{"formula": "PbZrO3 (lead zirconium oxide)", "sg": "Amm2", "xc": "DFT (PBEsol)", "mean atomic volume [Å³ per atom]": 14.5, "observed": "volume = 14.36 Å³/atom (diffraction)"}
{"formula": "MnN2Se2", "sg": "P-3m1", "xc": "LAK", "electronic DOS in a window of about ±0.2 eV centered on the Fermi energy [states/eV per atom]": 0.128, "electron spin polarization in an energy window around E_F [%]": 98.61, "highest spin magnetic moment among all atomic sites [μ_B]": 3.429}